Simulation summary

According to rVV10, SrAu2MgGe (space group Imm2) has a calculated band gap of 0.00 eV.

According to HISS, Cd7S4Te3 (space group R3m, No. 160) has a calculated band gap of 0.93 eV.

At the DFT-HSE06 level, GaRhSr (space group P4/nmm, No. 129) (biaxially strained by +1.5% in the (001) plane, cell otherwise fixed) shows a calculated band gap of 0.00 eV.

According to HSE03+SOC, Nb (uniaxially strained by +1.5% along [001]) has a calculated band gap of 0.00 eV. Measurements on unstrained Nb (Im-3m) find a band gap of 0 eV (a metal, no gap).

According to DFT-HSE06, PbSi7 (space group P3m1, No. 156) has a calculated band gap of 0.00 eV.

According to r2SCANh, Sr2MgBN3 (space group P4/mmm) has a calculated band gap of 1.51 eV.

According to rSCAN, Pb3CaF8 (space group Pm-3m, No. 221) has a calculated band gap of 4.81 eV.

According to DFT (LDA), Mo4S3SeTe4 (space group P3m1) (-1.6% biaxial strain in the (0001) plane) has a calculated band gap of 0.00 eV.

At the DFT-HSE06 level, PtSeO4 (space group I-4, No. 82) (keeping the PtSO4 lattice) shows a calculated band gap of 2.92 eV.

According to WC, LiTlC (space group F-43m) has a calculated band gap of 0.00 eV.

At the DFT-HSE06 level, full-Heusler Co2TiGe (remark: doubtful) shows a calculated band gap of 0.00 eV.

According to DFT (LDA), Hf3CN2 (space group Immm, No. 71) (keeping the Hf3BN2 lattice) has a calculated band gap of 0.00 eV.

At the HSE06+D3 level, YHBrI (space group P6_3mc, No. 186) (uniaxially strained by +2% along [0001]) shows a calculated band gap of 4.10 eV.

At the DFT-HSE06 level, In3Ru (space group P4_2/mnm, No. 136) ([001], [110] shear strain component = +2.4%) shows a calculated band gap of 0.56 eV.

At the rVV10 level, uzonite (As4S5) (P = 1 GPa) shows a calculated band gap of 1.30 eV.

According to PBEsol+DMFT, PdSrP (space group I4_1md, No. 109) has a calculated band gap of 0.00 eV.

According to sX-LDA, Cu4IrHf (space group F-43m, No. 216) has a calculated band gap of 0.00 eV.

According to DFT-r2SCAN, InRhBr6 (space group C2, No. 5) has a calculated band gap of 1.92 eV.

According to evGW0@r2SCAN, Sc2SSeTe (space group P2_1/m, No. 11) has a calculated band gap of 1.76 eV.

According to DFT-r2SCAN, In4SeS3 (space group Cm, No. 8) (+0.5% (100) biaxial strain) has a calculated band gap of 1.00 eV.

According to revPBE0, MgLu2GeO6 (space group R3) has a calculated band gap of 6.81 eV.

At the DFT-HSE06 level, RhNbGe (space group F-43m, No. 216) (uniaxially strained by +1.5% along [110]) shows a calculated band gap of 1.30 eV.

At the DFT-HSE06 level, In5PAs2Sb2 (space group C2/m, No. 12) ([001], [010] shear strain component = +2.25%) shows a calculated band gap of 0.00 eV.

According to DFT (LDA), Ge4SiC3 (space group P3m1, No. 156) has a calculated band gap of 0.00 eV.

According to DFT-HSE06, Al3NP2 (space group P-4m2) (+1.5% uniaxial strain along [001]) has a calculated band gap of 1.06 eV.

At the BEEF-vdW level, BaMg4La (space group F-43m) shows a calculated band gap of 0.00 eV.

At the rVV10 level, I8Br3Cl (space group P1, No. 1) shows a calculated band gap of 1.14 eV.

At the CAM-B3LYP level, RbScO2 (space group P63/mmc) (+2% uniaxial strain along [1-100]) shows a calculated band gap of 8.20 eV.

According to PBE0, CsYRuH6 (space group F-43m) has a calculated band gap of 3.76 eV.

At the B1WC level, InCsBr2 (space group R-3m, No. 166) (biaxially strained by +2.25% in the (0001) plane, cell otherwise fixed) shows a calculated band gap of 3.40 eV.

At the DFT-HSE06 level, Sn2GeSi7 (space group R3m, No. 160) shows a calculated band gap of 0.59 eV.

According to r2SCAN+SOC, AlIn3P4 (space group Pmm2, No. 25) has a calculated band gap of 1.57 eV. In the lab, AlIn3P4 (alloy, P63mc) shows a band gap of 2.05 eV (nanostructure, 300 K, cathodoluminescence).